DFT results

Compound  Symmetry  Case  Theory  Remark  Result  observed
Pd6Se  R-3m  -  GFN1-xTB (tight binding)  -  V/N 15.7 Å³/atom  -
Ru3Ni2Co2  C2/m  -  MACE-MPA-0 (machine-learned potential)  -  bulk elastic modulus 240 GPa  -
BaSrH2Br4  P1  P1 order with 58% unlike pairs  HSE06 hybrid DFT  -  V/N 29.0 Å³/atom  -
HfTaO4  P4/nmm  at 10 GPa  r2SCAN meta-GGA  doubtful: the average over energy may be far from the value at the Fermi level itself, and can even change the other way  DOS within ~0.4 eV of E_F 0.638 states/eV per atom  -
SnC2O4  C2/c  -1% biaxial strain in the (001) plane  r2SCAN+rVV10  -  energy difference ΔE with respect to the unstrained lattice 0.720 meV atom⁻¹; average in-plane normal stress (+ tensile, − compressive) -0.534 GPa  -
HfPd9Ga2  P4/mmm  on the lattice of HfPd9Sn2  GGA-PBEsol  -  DOS within ~0.4 eV of E_F 0.654 states/eV per atom; modulus of rigidity (Hill average) 51.68 GPa; Hill-averaged Young's modulus 137.9 GPa; elastic stiffness coefficient c11 186.0 GPa; elastic stiffness coefficient c12 119.6 GPa; elastic stiffness coefficient c13 116.8 GPa  -
MgPd5Al4  P4/mmm  -3% biaxial strain in the (100) plane, other dimensions held  GGA-PBEsol  doubtful  energy difference ΔE with respect to the unstrained lattice 27.37 meV atom⁻¹  -
Y2CrNiGe4  Amm2  -  vdW-DF2  not the ground state  computed energy band gap 0.00 eV  -
PdNi2B  Cmcm  +1% biaxial strain in the (001) plane  WC  -  DOS within ~0.2 eV of E_F 0.657 states/eV per atom  -
L10 FePt  -  -  v2-sregTM  -  DOS within ~0.2 eV of E_F 0.601 states/eV per atom; average electron speed at the Fermi level 5.428 10⁵ m/s; electron spin polarization in an energy window around E_F -38.98 %; largest atomic spin magnetic moment 2.956 μ_B  ordered moment 2.8 μB (for Fe, by neutron diffraction, on a bulk sample)
NaNbS2  P-6m2  -3% biaxial strain in the (0001) plane  r2SCAN+D3(BJ)  doubtful  hole conductivity effective mass (directional harmonic mean) 0.595 mₑ  -
Co4ZnSi3  R3  -0.8% biaxial strain in the (0001) plane  SevenNet-l3i5 (machine-learned potential)  -  V/N 11.1 Å³/atom  -